First-principles data

According to DFT (r2SCAN), Ta2ZrHfO8 (space group #6) (-4.5% uniaxial strain along [100]) has a volume per atom of 10.9 Å^3/atom.

In experiments on unstrained Te2V2O9 (Fdd2), the volume is 13.21 Å³/atom (diffraction). According to PET-OMat-S (machine-learned potential), Te2V2O9 (space group #43) (-1.5% biaxial strain in the (001) plane) has a volume per atom of 13.7 Å^3/atom.

In experiments on Rh (Fm-3m) at ambient pressure, the volume is 13.75 Å³/atom (diffraction). At the rSCAN level, hcp rhodium metal (at 4.5 GPa) shows a volume per atom of 13.7 Å^3/atom.

At the SevenNet-l3i5 (machine-learned potential) level, TaTiSi4 (space group #38) shows a volume per atom of 14.8 Å^3/atom.